Task: estimate the HSE06 hybrid DFT result for NaMg$_{4}$Sb$_{3}$ (P4/mmm) (under 2 GPa).
Answer: unit-cell parameter a 4.561 Å, cell parameter along the c axis 10.58 Å, theoretical density 3.664 g/cm³, average nearest-neighbor distance ⟨d$_{NN}$⟩ 2.922 Å and average distance from the Na site to its 20 nearest neighbors 4.061 Å

Q: What does r2SCAN meta-GGA give for ordered Mg$_{0.2}$Cd$_{0.8}$Se$_{0.6}$Te$_{0.4}$ (R3m)?
A: The unit-cell parameter a is 4.435 Å, the cell parameter along the c axis is 54.35 Å, the theoretical density is 5.198 g/cm³ and the average nearest-neighbor distance ⟨d$_{NN}$⟩ is 2.685 Å.

Q: What does r2SCAN meta-GGA give for Cs$_{3}$Au$_{2}$I (P4/mmm)?
A: The unit-cell parameter a is 4.412 Å, the cell parameter along the c axis is 13.14 Å, the theoretical density is 5.970 g/cm³ and the average nearest-neighbor distance ⟨d$_{NN}$⟩ is 3.784 Å.

Task: estimate the r2SCAN meta-GGA result for BaCu$_{2}$O$_{2}$ (I4$_{1}$/amd).
Answer: unit-cell parameter a 5.726 Å, cell parameter along the c axis 10.05 Å, theoretical density 5.971 g/cm³, average nearest-neighbor distance ⟨d$_{NN}$⟩ 1.992 Å, shortest O nearest-neighbour distance 1.833 Å and longest O–neighbour distance in the first coordination sphere 1.833 Å
As measured, it has a = 5.722, c = 10.064 Å (diffraction).

Q: What does r2SCAN meta-GGA give for Mg5SSe4 (Immm) (at 8 GPa)?
A: The unit-cell parameter a is 3.706 Å, the unit cell dimension b is 5.244 Å, the cell parameter along the c axis is 18.54 Å, the theoretical density is 4.328 g/cm³, the average nearest-neighbor distance ⟨d$_{NN}$⟩ is 2.598 Å and the shortest S nearest-neighbour distance is 2.550 Å.

Task: estimate the r2SCAN meta-GGA result for Ca$_{2}$NiPtGa (Imm2) (under 4.5 GPa).
Answer: unit-cell parameter a 4.082 Å, unit cell dimension b 8.679 Å, cell parameter along the c axis 5.383 Å, theoretical density 7.028 g/cm³, average nearest-neighbor distance ⟨d$_{NN}$⟩ 2.641 Å and shortest Ca nearest-neighbour distance 2.938 Å

Task: estimate the HSE06 hybrid DFT result for ordered AgInSe$_{0.5}$S$_{1.5}$ (C2) (+1% isotropic strain within the (001) plane).
Answer: unit-cell parameter a 13.05 Å, unit cell dimension b 6.005 Å, cell parameter along the c axis 5.937 Å, theoretical density 4.987 g/cm³, average nearest-neighbor distance ⟨d$_{NN}$⟩ 2.522 Å and shortest S nearest-neighbour distance 2.487 Å

Q: What does r2SCAN meta-GGA give for SrZnInCd$_{2}$ (C2)?
A: The unit-cell parameter a is 6.490 Å, the unit cell dimension b is 11.97 Å, the cell parameter along the c axis is 4.568 Å, the theoretical density is 6.520 g/cm³, the average nearest-neighbor distance ⟨d$_{NN}$⟩ is 2.850 Å and the mean Cd–neighbor distance (4 nearest neighbors) is 2.846 Å.